Computed values

TaRb2I2Br4 [#69]
functional: r2SCAN+rVV10
cell volume per atom: 35 A^3/atom

ZnIrNb [#189]
functional: r2SCAN
cell volume per atom: 15 A^3/atom

Nb6VCu [I4/mmm]
functional: r2SCAN
cell volume per atom: 17 A^3/atom

SmOI [#129]
functional: r2SCAN+rVV10
cell volume per atom: 25 A^3/atom

WPuN3 [#161]
functional: r2SCAN
cell volume per atom: 13 A^3/atom

SnRuMnTi [#119]
functional: r2SCAN
cell volume per atom: 16 A^3/atom

Pt4RhTi5 [#123]
functional: r2SCAN
cell volume per atom: 15 A^3/atom

ordered Cs0.5Rb1.5InI3 [#12]
functional: r2SCAN+rVV10
cell volume per atom: 48 A^3/atom

Al4Ir2Ca [#62]
functional: r2SCAN
cell volume per atom: 17 A^3/atom

AcSiBO5 [#152]
functional: r2SCAN
cell volume per atom: 12 A^3/atom

SrCuZn2Al [Imm2]
functional: r2SCAN
cell volume per atom: 20 A^3/atom

NbRb7As4 [#31]
functional: r2SCAN+rVV10
cell volume per atom: 35 A^3/atom
experiment: volume = 36.18 Å³/atom (diffraction)